{"compound": "tetragonal BiOI", "method": "DFT-r2SCAN", "cell volume per atom [A^3/atom]": 25.7, "experiment": "volume = 24.16 Å³/atom (diffraction)"}
{"compound": "chalcopyrite CdSnAs2", "space_group": "I-42d", "method": "DFT-HSE06", "cell volume per atom [A^3/atom]": 28.4}
{"compound": "NH₆AsO₄", "space_group": "I-42d, no. 122", "method": "HSE06+D3", "cell volume per atom [A^3/atom]": 9.2, "experiment": "volume = 9.53 Å³/atom (diffraction)"}
{"compound": "BaCrO₄", "space_group": "Pnma, no. 62", "method": "DFT-PBE", "cell volume per atom [A^3/atom]": 16.0, "experiment": "volume = 15.38 Å³/atom (diffraction)"}
{"compound": "SeO2", "space_group": "P42/mbc", "method": "DFT-r2SCAN", "cell volume per atom [A^3/atom]": 15.2, "experiment": "volume = 14.75 Å³/atom (286 K, diffraction)"}
{"compound": "beta-Na₂S₂", "method": "PET-MAD (a learned potential that was trained on r2SCAN), at its own relaxed structure and not DFT's", "cell volume per atom [A^3/atom]": 21.9, "experiment": "Na2S2 (R-3m): volume = 26.23 Å³/atom (diffraction)"}
{"compound": "K2FeGe3Se8", "space_group": "P21", "method": "RPBE", "remark": "it relaxed far from the starting structure", "cell volume per atom [A^3/atom]": 34.9, "experiment": "volume = 28.22 Å³/atom (153 K, diffraction)"}
{"compound": "niggliite (PtSn)", "method": "optB86b-vdW", "cell volume per atom [A^3/atom]": 20.4, "experiment": "volume = 19.78 Å³/atom (diffraction)"}